First-principles data

DFT-HSE06 run on Heusler AlCo2Nb finished: magnetic moment per atom = 0.50 μ_B/atom [lab value: saturation moment per atom = 0.338 μB (at 4.2 or 5 K)]
v2-sregTM run on orthorhombic Cr3CP (#63), spins alternating (100) planes finished: magnetic moment per atom = 0.00 μ_B/atom
r2SCAN+rVV10 run on rhombohedral Mn2Cl2BrI (#160), +0.5% uniaxial strain along [0001] finished: magnetic moment per atom = 1.67 μ_B/atom
DFT-PBEsol run on trigonal Al5Ni4Co (#156), -3.6% biaxial strain in the (0001) plane, other dimensions held finished: magnetic moment per atom = 0.10 μ_B/atom
OFR2 run on orthorhombic Mn2LaSi2N (#65), +0.5% uniaxial strain along [100] finished: magnetic moment per atom = 0.00 μ_B/atom
DFT-r2SCAN run on tetragonal CoIrSc2 (#123), P4/mmm order with 67% unlike pairs finished: magnetic moment per atom = 0.09 μ_B/atom
rev-vdW-DF2 run on monoclinic Pt3CrS8 (#12) finished: magnetic moment per atom = 0.21 μ_B/atom
DFT-PBEsol run on Mg3ZnV2O8 (R-3m) finished: magnetic moment per atom = 0.14 μ_B/atom
PBE+U run on orthorhombic FePtGe2O6 (#65) finished: magnetic moment per atom = 0.00 μ_B/atom
GAM run on Nb2Re2Se5Te3 (P3m1), on the lattice of Pt2Re2Se5Te3 finished: magnetic moment per atom = 0.07 μ_B/atom
DFT-r2SCAN run on cubic FeMn2As (#216), -0.5% uniaxial strain along [111] (remark: doubtful) finished: magnetic moment per atom = 0.75 μ_B/atom
DFT-HSE06 run on tetragonal PdCo2Fe4Mn (#123) finished: magnetic moment per atom = 2.56 μ_B/atom
PBEsol+SOC run on tetragonal Au3Li2Er (#123), on the lattice of LaLi2Au3 finished: magnetic moment per atom = 0.39 μ_B/atom
TPSS run on MnVB6 (Cm) finished: magnetic moment per atom = 0.12 μ_B/atom
DFT-PBEsol run on cubic PtFeMnTi (#216), +0.75% biaxial strain in the (001) plane finished: magnetic moment per atom = 1.24 μ_B/atom
WC run on trigonal Co3SiGe2 (#164) finished: magnetic moment per atom = 0.29 μ_B/atom
DFT-PBEsol run on cubic CoSrBa2Se6 (#225) finished: magnetic moment per atom = 0.07 μ_B/atom
AM05 run on orthorhombic CoMnSi (#62), +1% biaxial strain in the (001) plane finished: magnetic moment per atom = 1.11 μ_B/atom
DFT (LDA) run on orthorhombic Al3Co4Ge (#47) finished: magnetic moment per atom = 0.00 μ_B/atom
PBEsol+SOC run on monoclinic GaCrInF6 (#5) finished: magnetic moment per atom = 0.44 μ_B/atom
DFT (LDA) run on tetragonal Sn5AgCo4 (#123) finished: magnetic moment per atom = 0.17 μ_B/atom
HISS run on tetragonal GaCuDy2 (#123) (remark: not the ground state) finished: magnetic moment per atom = 2.60 μ_B/atom
r2SCAN+SOC run on hexagonal CdTi2 (#194) finished: magnetic moment per atom = 0.71 μ_B/atom
DFT-PBEsol run on tetragonal Co3Mn (#123) finished: magnetic moment per atom = 1.93 μ_B/atom [lab value: Co0.75Mn0.25 (alloy, Fm-3m): saturation moment per atom = 0.5 μB (magnetisation)]